Calculated properties

## BPt3Y in P4mm, tetragonal
r²SCAN results
shear modulus: 63 GPa
Young's modulus: 170 GPa

## AlB2-type CrB2 in P6/mmm
r²SCAN results
shear modulus: 198.1 GPa
Young's modulus: 461 GPa
experiment: shear modulus 175 GPa (single crystal, 300 K, rectangular parallelepiped resonance), Young's modulus 540 GPa

## La2TeI2 in R-3m
r2SCAN+rVV10 results
shear modulus: 9 GPa
Young's modulus: 23 GPa

## HfO4Sn in Pmn21, orthorhombic
r²SCAN results
shear modulus: 103 GPa
Young's modulus: 268 GPa

## HoCuO3 in Pnma
r2SCAN+U results
shear modulus: 70 GPa
Young's modulus: 182 GPa

## CdO3V in P-1, triclinic
r2SCAN+U results
shear modulus: 52 GPa
Young's modulus: 140 GPa

## In4NiPr in Cmcm, orthorhombic
r²SCAN results
shear modulus: 35 GPa
Young's modulus: 92 GPa

## KVS2 in R-3m
r²SCAN results
shear modulus: 35 GPa
Young's modulus: 87 GPa

## S5Sc2Sn in C2/m, monoclinic
r²SCAN results
shear modulus: 28 GPa
Young's modulus: 70 GPa

## Ca2Pt3O8 in R-3m
r²SCAN results
shear modulus: 47 GPa
Young's modulus: 126 GPa

## Co4NbSi4V3 in P-43m, cubic
r²SCAN results
shear modulus: 117 GPa
Young's modulus: 295 GPa

## ordered Ba0.5Sr0.5VO3 in P4/mmm, tetragonal
r²SCAN results
shear modulus: 109 GPa
Young's modulus: 275 GPa

## Cu3In in Pmmn, orthorhombic
r2SCAN+rVV10 results
shear modulus: 35 GPa
Young's modulus: 97 GPa

## Au3GdO6 in C2/c, monoclinic
r²SCAN results
shear modulus: 47 GPa
Young's modulus: 124 GPa

## Ga4O8Sn in C2/m, monoclinic
r²SCAN results
shear modulus: 73 GPa
Young's modulus: 190 GPa

## palmierite-type Ba3Nb2O8
r²SCAN results
shear modulus: 27 GPa
Young's modulus: 73 GPa

## Al4As2O11 in R32, rhombohedral
r2SCAN+D4 results
shear modulus: 70 GPa
Young's modulus: 173 GPa

## Bi2CaTe4 in R-3m, rhombohedral
r2SCAN+rVV10 results
shear modulus: 19 GPa
Young's modulus: 47 GPa

## Cu2HgSnTe4 in I-4, tetragonal
r2SCAN+rVV10 results
shear modulus: 20 GPa
Young's modulus: 54 GPa

## CdIn5S8 in F-43m, cubic
r2SCAN+rVV10 results
shear modulus: 14 GPa
Young's modulus: 40 GPa

## O7Sr9 in R-3m, rhombohedral
GGA-PBEsol results
shear modulus: 21 GPa
Young's modulus: 56 GPa

## BaCeSb2 in R-3m, rhombohedral
r2SCAN+rVV10 results
shear modulus: 23 GPa
Young's modulus: 59 GPa

## Pd3Tl2S2 in R-3m
r²SCAN results
shear modulus: 16 GPa
Young's modulus: 45 GPa

## AsO6Sb3 in P-1, triclinic
r2SCAN+rVV10 results
shear modulus: 14 GPa
Young's modulus: 34 GPa